We ran r²SCAN on MAX-phase Zr2InN and found that its density of states within about 0.2 eV of the Fermi energy is 0.393 states/eV per atom.

When Sc4Co2NiZn (R-3m) (+4.5% [1-100] uniaxial strain) is calculated with LDA, the density of states within about 0.2 eV of the Fermi energy is 0.736 states/eV per atom.

When LiMnAs (P4/nmm) (on the lattice of CrMnAs) is calculated with revTPSS, the density of states within about 0.2 eV of the Fermi energy is 0.621 states/eV per atom, the spin polarisation of the electronic states near the Fermi level is -32.34 % and the largest local magnetic moment (spin contribution) is 3.671 μ_B. When unstrained LiMnAs (tetragonal, antiferromagnetic, P4/nmm) is measured, the ordered moment is 3.72 μB (for Mn, 1.6 K, neutron powder diffraction).

We ran LDA on SrVS3 (Pm-3m) (same cell size and shape as SrSiS3) and found that its density of states within about 0.2 eV of the Fermi energy is 0.556 states/eV per atom and its largest local magnetic moment (spin contribution) is 0.000 μ_B.

When FeZn2Al6 (P-62m) (+1% biaxial strain in the (0001) plane) is calculated with HSE06, the density of states within about 0.2 eV of the Fermi energy is 0.285 states/eV per atom.

When Ni2Co5Cu (Cmmm) (same cell size and shape as Pt2Co5Cu) is calculated with MS-B86bl, the density of states within about 0.2 eV of the Fermi energy is 0.921 states/eV per atom, the spin polarisation of the electronic states near the Fermi level is -67.69 % and the largest local magnetic moment (spin contribution) is 1.891 μ_B.

We ran r2SCAN-L on TiSnSSe3 (Cm) (biaxially strained by +1% in the (100) plane) and found that its density of states within about 0.2 eV of the Fermi energy is 0.289 states/eV per atom.

We ran PBEsol on FePt5 (C2/m) (under biaxial strain of +2% in the (100) plane, other dimensions fixed) and found that its density of states within about 0.2 eV of the Fermi energy is 1.098 states/eV per atom, its spin polarisation of the electronic states near the Fermi level is -10.42 %, its largest local magnetic moment (spin contribution) is 3.194 μ_B and its average in-plane stress (tensile positive) is 10.31 GPa.

When Ru2PtNiAl4 (P4mm) is calculated with r²SCAN, the density of states within about 0.2 eV of the Fermi energy is 0.379 states/eV per atom.

When HfPtTe4 (C2/m) is calculated with vdW-DF-cx, the density of states within about 0.2 eV of the Fermi energy is 0.422 states/eV per atom.

We ran TPSS on Pd2CuGe (Fm-3m) (on the lattice of Pd2CuSn) and found that its density of states within about 0.2 eV of the Fermi energy is 0.584 states/eV per atom and its average Fermi velocity is 5.891 10⁵ m/s.

When Co4NiAg3 (R-3m) (same cell size and shape as Co4NiCu3) is calculated with PBEsol, the density of states within about 0.2 eV of the Fermi energy is 1.005 states/eV per atom, the spin polarisation of the electronic states near the Fermi level is -75.79 % and the largest local magnetic moment (spin contribution) is 1.613 μ_B.